Within DFT-PBEsol, IrPt in P-6m2 (1 + 1 superlattice) is found to have an average DOS within approximately ±0.4 eV of the Fermi level of 1.560 states/eV per atom.

Within DFT (r2SCAN), palladium (Pd) (remark: doubtful) is found to have an average DOS within approximately ±0.4 eV of the Fermi level of 1.590 states/eV per atom.

Mo6AlIr in P-4m2 (2 + 2 superlattice) was studied in DFT-PBEsol, where its average DOS within approximately ±0.4 eV of the Fermi level equals 0.818 states/eV per atom.

Sb₃AlAs₂P₂ in Pmm2, No. 25 ((1,1) superlattice) was studied in TPSS, where its average DOS within approximately ±0.4 eV of the Fermi level equals 0.208 states/eV per atom.

Within DFT-PBE, MnFe₆Co intermetallic in Amm2, No. 38 is found to have an average DOS within approximately ±0.4 eV of the Fermi level of 0.988 states/eV per atom, a spin polarisation of the electronic states near the Fermi level of 34.65 % and a maximum spin magnetic moment on a single atom of 2.354 μB.

BaSrTaSnO₆ in P4/mmm, No. 123 ((2,2) superlattice) was studied in SCAN, where its average DOS within approximately ±0.4 eV of the Fermi level equals 0.178 states/eV per atom.

CoPd₂Ni₂ intermetallic in R3m, No. 160 was studied in DFT-PBEsol, where its average DOS within approximately ±0.4 eV of the Fermi level equals 1.329 states/eV per atom, its spin polarisation of the electronic states near the Fermi level equals -60.69 % and its maximum spin magnetic moment on a single atom equals 1.830 μB.

Within DFT-PBE, SnSiGe in Pmma, No. 51 ((1,1) superlattice) is found to have an average DOS within approximately ±0.4 eV of the Fermi level of 0.120 states/eV per atom.

the tantalum niobium vanadium carbide Ta₂NbVC₄ in P-6m2, No. 187 ((1,1) superlattice) was studied in DFT (r2SCAN), where its average DOS within approximately ±0.4 eV of the Fermi level equals 0.453 states/eV per atom, its spin polarisation of the electronic states near the Fermi level equals 6.74 % and its maximum spin magnetic moment on a single atom equals 0.993 μB.

Within DFT-PBEsol, NbWMo₂C₂Si₂ in P3m1, No. 156 ((2,2) superlattice) is found to have an average DOS within approximately ±0.4 eV of the Fermi level of 0.526 states/eV per atom.

TiMoSe4 in P-6m2 was studied in DFT (LDA), where its average DOS within approximately ±0.4 eV of the Fermi level equals 0.332 states/eV per atom.

CoCu intermetallic in P4/mmm, No. 123 ((1,1) superlattice) was studied in DFT (r2SCAN), where its average DOS within approximately ±0.4 eV of the Fermi level equals 0.569 states/eV per atom, its spin polarisation of the electronic states near the Fermi level equals -51.77 % and its maximum spin magnetic moment on a single atom equals 1.967 μB.

HfZrNbN3 in P3m1 was studied in DFT (r2SCAN), where its average DOS within approximately ±0.4 eV of the Fermi level equals 0.343 states/eV per atom.

Within r²SCAN+rVV10, PtNiGe2 in Pmn21 is found to have an average DOS within approximately ±0.4 eV of the Fermi level of 0.318 states/eV per atom.

Within PW91, SrCo2As2 in I4/mmm is found to have an average DOS within approximately ±0.4 eV of the Fermi level of 0.732 states/eV per atom, a spin polarisation of the electronic states near the Fermi level of 16.39 % and a maximum spin magnetic moment on a single atom of 0.502 μB.

Within PBEsol+SOC, AlAg intermetallic in P4/nmm, No. 129 ((2,2) superlattice) is found to have an average DOS within approximately ±0.4 eV of the Fermi level of 0.364 states/eV per atom.

MoWGe₂Si₂ in C2/m, No. 12 ((2,2) superlattice) was studied in DFT-PBE, where its average DOS within approximately ±0.4 eV of the Fermi level equals 0.179 states/eV per atom.

MnP-type palladium monosilicide was studied in LAK, where its average DOS within approximately ±0.4 eV of the Fermi level equals 0.244 states/eV per atom.

the hafnium zirconium carbide HfZr₃C₄ in Cmmm, No. 65 was studied in rSCAN, where its average DOS within approximately ±0.4 eV of the Fermi level equals 0.140 states/eV per atom.

Measurements on Mn3GaC (Pm-3m) find an ordered moment of 1.8 μB (cubic, for Mn, 4.2 K). Within DFT (r2SCAN), antiperovskite Mn₃GaC in Pm-3m, No. 221 is found to have an average DOS within approximately ±0.4 eV of the Fermi level of 0.797 states/eV per atom, a spin polarisation of the electronic states near the Fermi level of -33.45 % and a maximum spin magnetic moment on a single atom of 2.276 μB.

Within DFT-PBE, Mn₃Cu₃Sn₂ intermetallic in P-6m2, No. 187 ((1,1) superlattice) is found to have an average DOS within approximately ±0.4 eV of the Fermi level of 0.782 states/eV per atom, a spin polarisation of the electronic states near the Fermi level of -42.74 % and a maximum spin magnetic moment on a single atom of 2.645 μB.

Within DFT-PBEsol, InSn intermetallic in P3m1, No. 156 ((4,4) superlattice) is found to have an average DOS within approximately ±0.4 eV of the Fermi level of 0.507 states/eV per atom.

Within DFT-PBE, VCrS4 in P2221 (2 + 2 superlattice) (remark: doubtful: the average over energy may be far from the value at the Fermi level itself, and can even change the other way) is found to have an average DOS within approximately ±0.4 eV of the Fermi level of 0.414 states/eV per atom and a spin polarisation of the electronic states near the Fermi level of 87.06 %.

AgCu2Au in P3m1 was studied in PBE+D3(BJ)+SOC, where its average DOS within approximately ±0.4 eV of the Fermi level equals 0.299 states/eV per atom.

Within DFT-PBE, InNaO in P4/mmm is found to have an average DOS within approximately ±0.4 eV of the Fermi level of 0.236 states/eV per atom.

Within DFT (r2SCAN), La₆LuSc intermetallic in Pmm2, No. 25 ((2,2) superlattice) is found to have an average DOS within approximately ±0.4 eV of the Fermi level of 1.558 states/eV per atom.

Experimentally, Au0.5Ag0.5 (alloy, Fm-3m) has a plasma energy of 9.02 eV (film, Drude term of a Drude plus two-critical-point model). Within DFT-PBEsol, AgAu in P4/nmm (2 + 2 superlattice) is found to have an average DOS within approximately ±0.4 eV of the Fermi level of 0.252 states/eV per atom, a free-carrier plasma energy averaged over all directions of 8.655 eV, an ω_p (basal plane) of 8.843 eV, an unscreened plasma frequency along c of 8.267 eV, a ρ × λ (directional average) of 8.691 10⁻¹⁶ Ω m² and a resistivity–mean free path product in the basal plane of 8.281 10⁻¹⁶ Ω m².

AgPd intermetallic in P3m1, No. 156 ((2,2) superlattice) was studied in SCAN (remark: doubtful), where its average DOS within approximately ±0.4 eV of the Fermi level equals 0.683 states/eV per atom.

Pb₂CSi in R3m, No. 160 was studied in DFT-PBE, where its average DOS within approximately ±0.4 eV of the Fermi level equals 0.232 states/eV per atom.

the palladium tin germanide Pd₂SnGe in Pmn2₁, No. 31 was studied in DFT (LDA), where its average DOS within approximately ±0.4 eV of the Fermi level equals 0.260 states/eV per atom.

the strontium calcium nitride SrCaN in P2/c, No. 13 ((2,2) superlattice) was studied in DFT (r2SCAN), where its average DOS within approximately ±0.4 eV of the Fermi level equals 0.278 states/eV per atom.

Within PBE+D3(BJ), HfZrS₂Te₂ in Pm, No. 6 is found to have an average DOS within approximately ±0.4 eV of the Fermi level of 0.195 states/eV per atom.